α-calcium metal, P = 2 GPa by PBE -> a-axis length 5.349 Å, ρ_calc 1.739 g cm⁻³, average nearest-neighbor distance ⟨d_NN⟩ 3.783 Å, d_min(Ca–first shell) 3.783 Å, d_max from Ca to its first coordination shell 3.783 Å, volume change -9.317 %; vs measured: Ca (Fm-3m) at ambient pressure: density = 1.54 g/cm³ (given as relative density); Ca (α, cF4, Fm-3m) at ambient pressure: a = 5.588 Å (298 K)
RhCu3Al8 (space group C2) by PBE -> formation enthalpy -0.30 eV/atom
InGaSe2 (space group P-6m2) by MACE-MPA-0+D3(BJ) (machine-learned potential) -> average volume per atom 27.0 Å³ per atom
ScInO3 (space group R32, no. 155) by optB86b-vdW -> CBM effective mass 0.36 m0
GeSi7 (space group P-43m) by r²SCAN+rVV10 -> calculated bandgap energy 0.57 eV
Fe3Co2Ni7 (space group P-4m2, no. 115), biaxial ε_∥ = +1.2%, (001) plane by PBEsol -> net spin moment 1.32 μB/atom
strontium disilicide (SrSi2) (space group P4132, no. 213), biaxial ε_∥ = +0.75%, (001) plane by PBEsol (remark: without LO-TO splitting) -> ω_max(Γ) 419 cm-1
CaCoNiP2 (space group I-4m2, no. 119), ε_[001] = +1.2%, uniaxial by PBE -> average DOS within approximately ±0.2 eV of the Fermi level 0.693 states/eV per atom, degree of spin polarisation around E_F -33.77 %, largest atomic spin magnetic moment 0.614 μB
WMoS2Se2 (space group P-6m2) by rev-vdW-DF2 -> average volume per atom 19.3 Å³ per atom
tetragonal PbTiO3 (space group P4mm) by PBE (remark: doubtful: it includes the strain energy of another functional's geometry) -> formation enthalpy -2.29 eV/atom; vs measured: formation enthalpy = -286.5 kcal/mol (distorted CaTiO3 type, 298 K)
Al4P3As (space group Pm, no. 6) by r2SCAN -> formation enthalpy -0.71 eV/atom
CuMgSe2 (space group R3m, no. 160) by PBEsol -> a-axis length 3.984 Å, lattice parameter c 19.92 Å, ρ_calc 4.471 g cm⁻³, average nearest-neighbor distance ⟨d_NN⟩ 2.419 Å, d_min(Cu–first shell) 2.386 Å, d_max from Cu to its first coordination shell 2.393 Å
CoTi (space group Pm-3m, no. 221), lattice fixed to that of CoFe by PBEsol -> average nearest-neighbor distance ⟨d_NN⟩ 2.422 Å, mean distance between the titanium site and the 8 closest atoms 2.422 Å
B2 ZrPd (space group Pm-3m, no. 221) by PET-OMat-S (machine-learned potential) (remark: without LO-TO splitting) -> ω_max(Γ) 134 cm-1
ZnHfO3 (space group Cm, no. 8) by RPBE (remark: doubtful) -> directionally averaged hole effective mass (harmonic mean) 1.166 m0
SnSb2O6 (space group R3, no. 146), ε_[11-20] = +1%, uniaxial by PBE+D3(BJ) -> strain energy per atom 0.068 meV per atom, uniaxial stress σ (positive in tension) 0.172 GPa
silver subfluoride (Ag2F) (space group P-3m1, no. 164) by SevenNet-0 (machine-learned potential) -> average volume per atom 15.6 Å³ per atom; vs measured: volume = 14.56 Å³/atom (diffraction)
PdPtSbNa (space group P3m1, no. 156) by PBE -> ρ_calc 8.718 g cm⁻³, average nearest-neighbor distance ⟨d_NN⟩ 2.730 Å, a-axis length 4.215 Å, lattice parameter c 5.523 Å, mean distance between the sodium site and the 6 closest atoms 2.811 Å
monoclinic titanium(II) oxide, biaxial ε_∥ = -2%, (001) plane by GFN1-xTB (tight binding) (remark: doubtful: it relaxed to a cell whose proportions differ from the given one's by over 8%) -> average volume per atom 10.6 Å³ per atom; vs measured: unstrained TiO (C2/m): volume = 10.80 Å³/atom (diffraction)
lanthanum(III) oxide (La2O3) (space group P6/mmm, no. 191), initialized in the P321 phase by MACE-MPA-0 (machine-learned potential) -> total energy with respect to the P-3m1 structure 239.0 meV per atom
BeZnSeTe (space group P3m1) by PET-OMat-S (machine-learned potential) -> Hill-averaged shear modulus G_H 31.48 GPa, VRH-averaged elastic modulus E 79.35 GPa, elastic modulus C11 99.54 GPa, elastic modulus C12 36.52 GPa, elastic modulus C13 25.35 GPa, elastic modulus C33 123.9 GPa
Zn3SSe2 (space group P3m1, no. 156), ε_[1-100] = +0.5%, uniaxial by PBEsol (remark: without LO-TO splitting) -> ω_max(Γ) 308 cm-1
NaY2CuS4 (space group Cmcm, no. 63), +1.5% [001] uniaxial strain, lateral dimensions fixed by PBEsol -> strain energy per atom 1.567 meV per atom, uniaxial stress σ (positive in tension) 1.586 GPa
rock-salt InN (space group Fm-3m) by PBEsol (remark: without LO-TO splitting) -> ω_max(Γ) 278 cm-1; vs measured: InN (F-43m): highest zone-centre phonon = 457 cm⁻¹ (film, Raman scattering)